Calculations on SbTaO4 (Cmc21) with DFT-PBEsol yield a calculated band gap of 2.7 eV. Measurements on SbTaO4 (Pna21) find a band gap of 3.7 eV (powder, diffuse reflectance).
With DFT-HSE06, we obtain for Rb2Na2AuBr2Cl (P2/m) an electron effective mass of 0.46 electron masses.